DFT results

formula & space group & system & experiment & theory & remark & result \\
\hline
Sc$_5$Bi$_2$Sb$_2$Te & #12 & - & - & MACE-MPA-0 (machine-learned potential) & - & bulk modulus 62 GPa \\
SnGe$_2$ (110) surface & #74 & 4.0 Å film, hydrogen-capped & - & vdW-DF3-opt2 & - & ionization potential 5.76 eV \\
MgSb$_2$F$_8$ & #12 & two-dimensional crystal, 1 layer & - & HSE06+D3 & - & ionization potential 7.70 eV \\
Nb$_5$Si$_3$ (pentaniobium trisilicide) & #140 & Sc replacing Nb (Sc$_{Nb}$) (site 3 of 3), 5% Sc & - & r²SCAN+SOC & - & density of states within about 0.4 eV of the Fermi level 0.350 states/eV per atom \\
LaVNiP$_2$ & #119 & neutral La vacancy defect (Va$_{La}$), 25-atom cell, from the pure elements & - & PBEsol & - & formation energy 3.42 eV \\
Ni$_2$H & #164 & neutral Ni vacancy defect (Vac$_{Ni}$), 27-atom cell & - & r2SCAN & - & density of states within about 0.4 eV of the Fermi level 0.913 states/eV per atom; spin polarisation near the Fermi level -58.48 %; largest spin moment on one atom 0.572 μB \\
antifluorite dimagnesium germanide & #225 & Bi replacing Mg (Bi$_{Mg}$), 1 in 32 & - & BLYP & doubtful: it includes the strain energy of another functional's geometry & substitution energy 2.24 eV \\
Cd$_2$Hg$_2$SeTe$_3$ & #25 & Bi replacing Te (Bi$_{Te}$) (site 1 of 2), 1 in 12 & - & vdW-DF3-opt2 & doubtful: it includes the strain energy of another functional's geometry & substitution energy 1.38 eV \\
ilmenite-type calcium metastannate & - & - & band gap 4.4 eV (powder, optical absorption) & B1WC & - & calculated widest gap near the Fermi level 4.586 eV; calculated gap between filled and empty levels 4.586 eV \\
rock-salt cadmium monosulfide & - & Pd replacing Cd (Pd$_{Cd}$), 1 in 27 & - & HSE06 & doubtful: it includes the strain energy of another functional's geometry & substitution energy 0.83 eV \\
Heusler TaCo$_2$Al & - & - & ordered moment 0.75 μB (for Co) & PBEsol & - & net spin moment of the cell 15.39 μB; largest spin moment on one atom 0.978 μB \\
hexagonal Sb$_2$Te & #164 & Se replacing Te (Se$_{Te}$) (3-fold site), 8.33% Se & - & rVV10 & doubtful & density of states within about 0.4 eV of the Fermi level 0.167 states/eV per atom \\
Ti$_2$NbRu$_6$Al$_3$ & #164 & neutral Al antisite on the Ru site (Al$_{Ru}$) (next to 4 Al, 1 Nb and 3 Ti), 36-atom cell, from the pure elements & - & HSE06 & doubtful: it includes the strain energy of another functional's geometry & formation energy -0.27 eV \\
Zr$_2$Ni$_{12}$Si$_7$ & #147 & Ge replacing Si (Ge$_{Si}$) (6-fold site), 1 in 14 & - & r²SCAN+SOC & doubtful: it includes the strain energy of another functional's geometry & substitution energy 0.42 eV \\
Pb$_4$CdTe$_5$ (100) surface & #12 & 11.6 Å film & - & HISS & - & calculated band gap 0.95 eV \\
Y$_5$SbSe$_4$ & #12 & P replacing Se (P$_{Se}$) (site 2 of 2), 1 in 20 & - & SevenNet-l3i5 (machine-learned potential) & - & substitution energy -0.40 eV \\